Simulation summary

| Formula | Symmetry | System | measured | Functional | Remark | Theoretical bandgap [eV] |
|---|---|---|---|---|---|---|
| tetragonal AgTiSc | P4/nmm | - | - | DFT-HSE06 | - | 0.00 |
| tetragonal Mg2SiGeP4 | I-4 | - | - | r²SCAN+rVV10 | - | 1.65 |
| ZrSnPt3Se10 | P3m1 | at 6 GPa | - | vdW-DF3-opt1 | - | 0.00 |
| hexagonal Cu3C | P6322 | - | - | LDA (VWN) | - | 0.00 |
| tetragonal zinc diphosphide (ZnP2) | I4122 | - | ZnP2 (P43212): band gap = 2.22 eV (roughly, an indirect gap, at 4.2 K, by optical absorption, on a single crystal) | evGW0@r²SCAN | - | 1.74 |
| Ba4GeP | P4/mmm | +5.4% shear strain between [110] and [001] | - | DFT-HSE06 | - | 0.00 |
| rhombohedral InPt2Ba | R-3m | - | - | DFT (LDA) | - | 0.00 |
| rhombohedral CdGaInO4 | R3m | - | - | DFT-PBEsol | - | 0.67 |
| Lu2S2BrI | Pmm2 | - | - | HSE06+D3(BJ) | - | 3.39 |
| tetragonal AlGaIn2As4 | P-4m2 | cell parameters taken from In2GaAlSb4 | - | SCAN0 | doubtful: the run may have ended in a false, metastable or unconverged electronic or spin state | 0.65 |
| AlB2N3 | I-4m2 | at 6 GPa | - | PBE0-1/3 | - | 6.05 |
| cubic BaPO3 | Fm-3m | - | - | GW (G0W0 from r²SCAN) | - | 1.87 |